BP, (110) thin film, ≈11-Å-thick layer; PBE; valence band maximum below the vacuum level: 5.56 eV
(110) Pt₂AgZn surface (P4/mmm), 8.1-Å-thick slab; PBE; surface formation energy: 1.37 J/m^2
Na6Cl5Br (P2/m), neutral Na vacancy (site 4 of 4), 24-atom cell, from the pure elements; SevenNet-0 (machine-learned potential); defect formation energy: 3.51 eV
(001) B1 InN surface, 14.0-Å-thick slab; LDA (remark: doubtful: it includes the strain energy of another functional's geometry); surface formation energy: 1.10 J/m^2
(001) Hf₂Cd surface (I4/mmm), 6.9-Å-thick slab; r2SCAN+rVV10; electron work function: 4.26 eV
Hf₄CN₃ (Cmmm), neutral missing hafnium atom (next to 1 C and 5 N), pure-element reservoirs, 32-atom supercell; rev-vdW-DF2 (remark: doubtful: it includes the strain energy of another functional's geometry); defect formation energy: 3.34 eV
t-BaSnF₄; HSE06 (remark: doubtful: the step to a band edge, which was taken from another method's bands, may not hold here); theoretical band gap: 4.52 eV
Li2MnO2F (Cc), (010) surface, 4.4 Å film; MS2; valence band maximum below the vacuum level: 3.82 eV
ZrNCl, neutral missing zirconium atom in a sheet, supercell of 24 atoms; PBEsol (remark: doubtful: the run may have ended in a false, metastable or unconverged electronic or spin state); electron work function: 6.57 eV
1T-NbS2 (P-3m1); r²SCAN; near-Fermi-level density of states (DOS, window half-width ≈ 0.4 eV): 0.511 states/eV per atom
GaAlN₂ (P3m1); LDA; atomic volume: 10.7 Å³/atom
Ag (Fm3̄m); PBE; isotropic Poisson ratio (VRH): 0.359; polycrystalline longitudinal elastic wave velocity v_l: 3.542 km s⁻¹; aggregate shear-wave velocity V_S: 1.659 km s⁻¹; Debye temperature Θ_D from the average sound velocity: 211.7 K; vs experiment: Poisson's ratio 0.37 (polycrystal, 295 K), longitudinal speed of sound 3650 m/s (298 K), transverse speed of sound 1.59 km/s (from measured elastic properties), Debye temperature 214 K (from elastic constants, from room-temperature elastic data)
Cu2O (Pn-3m), (111) surface, 7.4 Å film; HSE06; electron affinity (EA): 3.91 eV; vs experiment: Cu2O (Pn-3m): electron affinity 3.1 eV (approximate value)
Cu (Fm-3m); PBE; near-Fermi-level density of states (DOS, window half-width ≈ 0.2 eV): 0.306 states/eV per atom; avg. Fermi velocity v_F: 10.88 10⁵ m/s
(010) alpha-PbO2-type TiO₂ surface, 11.0-Å-thick slab; PBEsol; valence band maximum below the vacuum level: 7.15 eV; vs experiment: TiO2 (anatase, I41/amd): ionisation energy 7.3 eV (valence band maximum relative to vacuum)
SnPtS₄ (P2/m), freestanding sheet, 1-layer; HSE06@PBE; electron affinity (EA): 4.64 eV